[r2SCAN+U] NiO₆PoSr₂ (C2/m): max. atomic moment = 1.65 μB, μ_0M_s = 0.00 T, energetic preference for ferromagnetism over the lowest-lying alternative ordering = -44 meV per magnetic atom
[r2SCAN meta-GGA] Ag₅Lu₂O₆ (P3̄1m): max. atomic moment = 0.11 μB, μ_0M_s = 0.05 T, absolute DOS spin polarization at E_F = 24 %, energetic preference for ferromagnetism over the lowest-lying alternative ordering = 3 meV per magnetic atom
[r2SCAN meta-GGA] AlB2-type gadolinium diboride: max. atomic moment = 7.10 μB, μ_0M_s = 2.31 T, absolute DOS spin polarization at E_F = 37 %, energetic preference for ferromagnetism over the lowest-lying alternative ordering = 15 meV per magnetic atom
[DFT (PBE)] CsRb6GdO5 (R3): max. atomic moment = 6.74 μB, μ_0M_s = 0.22 T, energetic preference for ferromagnetism over the lowest-lying alternative ordering = 0.0 meV per magnetic atom
[DFT (PBEsol)] iron chromium sulfide (Fd3̄m): max. atomic moment = 2.67 μB, μ_0M_s = 0.21 T, absolute DOS spin polarization at E_F = 89 %, energetic preference for ferromagnetism over the lowest-lying alternative ordering = -175 meV per magnetic atom; vs measured: ordered moment 4.2 μB (powder, for Fe, neutron diffraction), saturation moment per atom 0.214 μB (spinel)
[r2SCAN+rVV10] CsS₆Ta₃ (P6̄2m): max. atomic moment = 0.05 μB, μ_0M_s = 0.02 T, absolute DOS spin polarization at E_F = 13 %
[r2SCAN meta-GGA] ZrVGe (I4/mmm): max. atomic moment = 1.26 μB, μ_0M_s = 0.00 T, absolute DOS spin polarization at E_F = 0.0 %, energetic preference for ferromagnetism over the lowest-lying alternative ordering = -48 meV per magnetic atom
[r2SCAN meta-GGA] AlFe₂Ga (I4/mmm): max. atomic moment = 2.47 μB, μ_0M_s = 0.00 T, absolute DOS spin polarization at E_F = 0.0 %, energetic preference for ferromagnetism over the lowest-lying alternative ordering = -124 meV per magnetic atom
[r2SCAN meta-GGA] CrHO₂Sr (Pmma): max. atomic moment = 2.19 μB, μ_0M_s = 0.00 T, energetic preference for ferromagnetism over the lowest-lying alternative ordering = -148 meV per magnetic atom
[r2SCAN+U] Ni₈O₉ (Immm) (remark: the magnetic order is undecided): max. atomic moment = 1.64 μB, μ_0M_s = 0.05 T, absolute DOS spin polarization at E_F = 45 %, energetic preference for ferromagnetism over the lowest-lying alternative ordering = -23.6 meV per magnetic atom
[r2SCAN+rVV10] CaMn2O4 (Cmcm): max. atomic moment = 3.16 μB, μ_0M_s = 0.00 T, energetic preference for ferromagnetism over the lowest-lying alternative ordering = -30 meV per magnetic atom; vs measured: CaMn2O4 (orthorhombic, Pbcm): ordered moment 3.6 μB (for Mn, 4.2 K)
[r2SCAN meta-GGA] U2N2S (P-3m1): max. atomic moment = 1.51 μB, μ_0M_s = 0.00 T, absolute DOS spin polarization at E_F = 0.0 %, energetic preference for ferromagnetism over the lowest-lying alternative ordering = -10 meV per magnetic atom; vs measured: ordered moment 1.4 μB (for U, at 4 K, by neutron diffraction)